Calculated properties

2H-MoTe2 in P63/mmc by hybrid DFT (HSE06) => calculated energy band gap 1.1 eV; vs experiment: band gap = 1.0 eV (indirect, bulk)
InAlP2 in P-4m2 by DD-RSH-CAM with spin-orbit coupling => calculated energy band gap 2.3 eV; vs experiment: In0.5Al0.5P (zincblende random alloy, F-43m): smallest direct gap = 2.6 eV (film, low-temperature optical absorption)
La$_2$Se$_5$Th in Pnma by hybrid DFT (HSE06) => calculated energy band gap 1.8 eV
O$_7$Sc$_2$Ti$_2$ in Fd$\bar{3}$m by an optimally tuned hybrid => calculated energy band gap 4.2 eV
Ga$_3$Hf$_2$ in I4/mmm by DFT (r2SCAN) => calculated energy band gap 0.0 eV
HgInPSe in R3m by hybrid DFT (HSE06) => calculated energy band gap 0.6 eV
Cd2P2Se6 in R-3 by hybrid DFT (HSE06) => calculated energy band gap 2.1 eV; vs experiment: band gap = 2.28 eV (rhombohedral)
HfO$_2$ (hafnium dioxide) in Pbcn by DD-r²SCANH with spin-orbit coupling => calculated energy band gap 7.4 eV; vs experiment: HfO2 (phase not stated): band gap = 5.8 eV (approximate value)